Computed values

## YGaAlN3 [Imm2], +0.8% biaxial strain in the (001) plane
PBEsol results
unit-cell parameter a: 3.100 Å
lattice parameter b: 4.623 Å
c-axis lattice parameter: 9.205 Å
density ρ: 5.730 g/cc
⟨dNN⟩: 2.091 Å
d_min(Y–first shell): 2.305 Å

## cubic cesium silver antimony bromide, -3% biaxial strain in the (001) plane, other dimensions held
r2SCAN results
⟨dNN⟩: 2.952 Å
d_min(Ag–first shell): 2.699 Å
largest Ag–ligand distance in the first coordination shell: 2.830 Å

## Co₂PF [#166]
LDA results
E_form: -0.7 eV per atom

## Ru₃Rh₂ [#12], +2.25% shear strain between [001] and [010]
PBE results
⟨dNN⟩: 2.634 Å
d_min(Ru–first shell): 2.596 Å
largest Ru–ligand distance in the first coordination shell: 2.785 Å

## NaLaVO₄ [#107]
PET-OMat-S (machine-learned potential) results
c44: 52.70 GPa

## WMoSe4 [C2/m], -1.5% uniaxial strain along [010]
GFN1-xTB (tight binding) results
remark: doubtful
electron effective mass m*: 0.76 m_0

## BaSrNb₂O₆ [#166], on the lattice of BaSrTi2O6
LDA results
lowest zone-center optical phonon frequency (negative if imaginary): -68.97 cm⁻¹

## bismuth tantalate [#65]
PBE results
cell volume per atom: 15 Å^3/atom
observed: BiTaO4 (Pnna): volume = 13.72 Å³/atom (diffraction)